compound & space group & system & measured & functional & mean atomic volume [Å3/atom] \\
\hline
zinc blende aluminum arsenide & F$\bar{4}$3m & -1% biaxial strain in the (001) plane & unstrained AlAs (F-43m): volume 22.67 Å³/atom (diffraction) & GFN1-xTB (tight binding) & 22 \\
Fe$_{2}$ZnSe$_{4}$ & Fd$\bar{3}$m & spins ferromagnetic & - & DFT-PBE & 19 \\